InSbO4 (space group P2/c) was studied in r2SCAN meta-GGA, where its volume equals 12.1 Å³ per atom.

Within r2SCAN+rVV10, TmTe5 (space group Cmcm) is found to have a volume of 35.1 Å³ per atom.

Within HSE06 hybrid DFT, InAsO4 (space group Cmcm) is found to have a volume of 13.2 Å³ per atom.

Within r2SCAN meta-GGA, Mg5Rh14B10 (space group Fmmm) is found to have a volume of 12.6 Å³ per atom.

Within r2SCANh, Be8Sn7SiAs16 (space group I-4) is found to have a volume of 21.7 Å³ per atom.

Within r2SCAN meta-GGA, ScHf2Ir3 (space group P4/mmm) is found to have a volume of 17.1 Å³ per atom.

Within r2SCAN meta-GGA, Cu2InGaS4 (space group I-42m) is found to have a volume of 19.8 Å³ per atom.

Ba2Mg17 (space group R-3m) was studied in r2SCAN+rVV10, where its volume equals 26.4 Å³ per atom.

Within r2SCAN+U, MnSiO3 (space group C2/c) is found to have a volume of 11.6 Å³ per atom. Experiment gives MnSiO3 (P-1) a volume of 11.60 Å³/atom (diffraction).

La6WO12 (space group R-3) was studied in r2SCAN+rVV10, where its volume equals 15.9 Å³ per atom.

Within r2SCAN+rVV10, Zn5Se4S (space group I-4) is found to have a volume of 21.8 Å³ per atom.

Hf5N2 (space group C2/c) was studied in DFT-LDA, where its volume equals 15.7 Å³ per atom.